Computed values

RPBE run on antiperovskite InCo₃N finished: volume per atom = 11.7 A^3/atom
DFT (r2SCAN) run on CdHF [F-43m] finished: calculated E_g^dir = 2.871 eV
hybrid DFT (HSE06) run on wurtzite ZnTe [P63mc], +2.4% biaxial strain in the (0001) plane, other dimensions held finished: calculated E_g^dir = 1.574 eV; vs expt.: ZnTe (P63mc): band gap 2.3 eV (nanostructure, micro-photoluminescence of single nanowires at room temperature)
DFT (r2SCAN) run on gold(I) oxide in the cuprite structure finished: volume per atom = 17.7 A^3/atom